Simulation summary

hafnium tin sulfide (HfSnS4), free-standing 2D crystal, on the lattice of TiSnS4 by HSEsol -> calculated band gap 0.8 eV
tungsten platinum telluride (WPtTe4) (P-3m1) by GGA-PBEsol -> calculated band gap 0.0 eV
α-Al2O3 (R-3c) by WC -> calculated band gap 5.8 eV; vs expt.: band gap = 8.8 eV
TaNb2MoCo8 (R3m), +2% biaxial strain in the (0001) plane by GGA-PBEsol -> calculated band gap 0.0 eV